Computed values

According to r²SCAN+rVV10, V4SiAs4 in P4/mmm has a net moment of 0.00 μB/atom.
According to r2SCAN meta-GGA, CaSc<sub>2</sub>Ni in Pmc2<sub>1</sub>, no. 26 has a net moment of 0.06 μB/atom.
At the r²SCAN+U level, Mn3FeV2F12 in P2 shows a net moment of 0.72 μB/atom.
As measured, Ni0.5Mn0.5Al (alloy, Pm-3m) has a saturation moment per atom of 0.385 μB (4 K, vibrating sample magnetometry). According to r2SCAN meta-GGA, MnNiAl<sub>2</sub> in P4/mmm, no. 123 has a net moment of 0.72 μB/atom.
At the r2SCAN meta-GGA level, Cu<sub>7</sub>O<sub>3</sub> in Cmce, no. 64 shows a net moment of 0.00 μB/atom.
At the r²SCAN+U level, PtVO<sub>2</sub> in Pm, no. 6 (remark: the magnetic order is undecided) shows a net moment of 0.23 μB/atom.
At the r²SCAN+rVV10 level, Mg<sub>3</sub>Be<sub>4</sub>P<sub>4</sub>S in R-3m, no. 166 shows a net moment of 0.00 μB/atom.
According to r2SCAN meta-GGA, ScW<sub>2</sub>Re<sub>2</sub>C<sub>4</sub> in P-3m1, no. 164 has a net moment of 0.00 μB/atom.